Computed values

According to DFT-LDA, CdHgSSe (11-20) (R3m, no. 160) (4.3 Å film) has an ionisation energy of 5.88 eV.
According to DFT (PBEsol), InGa4P5 (11-20) (R3m, no. 160) (3.9 Å film) has an ionisation energy of 5.55 eV.
According to HSE06@PBE, wurtzite MgO (10-10) (14.3 Å film) has an ionisation energy of 6.73 eV. In the lab, MgO (Fm-3m) shows an ionisation energy of 6.7 eV (MIES).
At the PBE+D3 level, ZnGePAs (11-20) (R3m, no. 160) (3.9 Å film) shows an ionisation energy of 5.37 eV.
At the r2SCAN meta-GGA level, β-Sn3N4 (0001) (5.2 Å film) shows an ionisation energy of 5.83 eV. Experiment gives Sn3N4 (Fd-3m) an ionisation energy of 5.9 eV (film).
At the DFT (PBEsol) level, InGaAl2N4 (010) (Cm, no. 8) (8.1 Å film) shows an ionisation energy of 5.53 eV.
At the r2SCAN meta-GGA level, an ultrathin sheet of InSe (R3m, no. 160) (2 layers) shows an ionisation energy of 5.92 eV.
At the DFT (PBEsol) level, wurtzite GaN (10-10) (5.5 Å film) shows an ionisation energy of 5.81 eV. As measured, GaN (P63mc) has an ionisation energy of 7.5 eV (p-type; sum of electron affinity and band gap).
According to DFT (PBEsol), TiSnS4 (110) (Imma, no. 74) (12.5 Å film) has an ionisation energy of 6.02 eV.
At the DFT (PBE) level, YSc5N6 (100) (C2/m, no. 12) (13.8 Å film) shows an ionisation energy of 3.76 eV.
At the LAK level, a sheet of SnPt2S2Te3Se (remark: doubtful) shows an ionisation energy of 5.55 eV.
At the HSEsol level, Al2PAs (100) (Pmn21, no. 31) (3.9 Å film) shows an ionisation energy of 6.36 eV.
At the DFT (PBEsol) level, LiNbS3 (11-20) (R-3, no. 148) (9.2 Å film) shows an ionisation energy of 6.29 eV.
According to PW91, Sn2GeSi (11-20) (R3m, no. 160) (6.4 Å film, hydrogen-capped) has an ionisation energy of 4.79 eV.
According to DFT (PBEsol), rutile GeO2 (101) (P42/mnm, no. 136) (7.3 Å film) has an ionisation energy of 7.32 eV.
At the DFT (PBE) level, an ultrathin sheet of WSe2 shows an ionisation energy of 5.11 eV.
According to HSE06 hybrid DFT, a (110) film of GaSb (about 9 Å thick, with Bi for the outermost Sb) has an ionisation energy of 4.36 eV.
At the DFT (PBE) level, thortveitite-type Mn2V2O7 (110) (5.1 Å film) shows an ionisation energy of 6.01 eV. In experiments on Mn2V2O7 (phase not stated), the ionisation energy is 5.5 eV (film, UPS).
At the DFT (PBEsol) level, the (010) surface of Sn2SiGe3 (Cm) (8.4 Å film, hydrogen-capped) shows an ionisation energy of 4.51 eV.
At the PBE+D3(BJ) level, Zn5S2Se2Te (100) (I-4m2, no. 119) (4.0 Å film) shows an ionisation energy of 5.22 eV.
According to PBE+rVV10L, NaLaO2 (110) (I41/amd, no. 141) (10.2 Å film) has an ionisation energy of 3.59 eV.
At the DFT (PBEsol) level, Cu2GeTe3 (100) (Imm2, no. 44) (4.3 Å film) shows an ionisation energy of 4.58 eV.
According to DFT (PBE), the (100) surface of alpha-cristobalite SiO2 (P41212) (5.0 Å film) has an ionisation energy of 8.60 eV. Experimentally, SiO2 (amorphous) has an ionisation energy of 9.4 eV.
According to r2SCAN+D3(BJ), an ultrathin sheet of WMoS4 (Pmmn, no. 59) (2 layers) has an ionisation energy of 5.57 eV.
At the r2SCAN meta-GGA level, the (0001) surface of SiGe (R-3m) (6.5 Å film, hydrogen-capped) shows an ionisation energy of 4.98 eV.
At the HSE06@PBE level, InAlN2 (110) (I-42d, no. 122) (5.0 Å film) shows an ionisation energy of 5.90 eV.
At the DFT (PBE) level, YSc2N3 (010) (Immm, no. 71) (4.7 Å film) shows an ionisation energy of 3.11 eV.
At the HSEsol level, Mg3P2 (11-20) (P-3m1, no. 164) (12.4 Å film) shows an ionisation energy of 4.71 eV.
At the rVV10 level, an ultrathin sheet of PbO (P4/nmm, no. 129) (3 layers) shows an ionisation energy of 4.39 eV.
At the HSE06 hybrid DFT level, an ultrathin sheet of HfSn2S5Se shows an ionisation energy of 6.71 eV.
According to DFT (PBEsol), GeSi2C2Sn (010) (Cm, no. 8) (6.9 Å film) has an ionisation energy of 4.82 eV.
According to TPSS, a (110) slab of Cs2PtBr6 (about 8 Å thick (on the ordered crystal's own axes), with I for the outermost Br) has an ionisation energy of 5.81 eV.